LaVOSe2 (C2/m): calculated and measured properties

Volume: expt.: 19.20 Å³/atom (293 K, diffraction) | calculated: r2SCAN+rVV10 19.16 Å³/atom; r2SCAN 19.4 Å³/atom; SevenNet-l3i5 (machine-learned potential) 20.01 Å³/atom; PBEsol 18.51 Å³/atom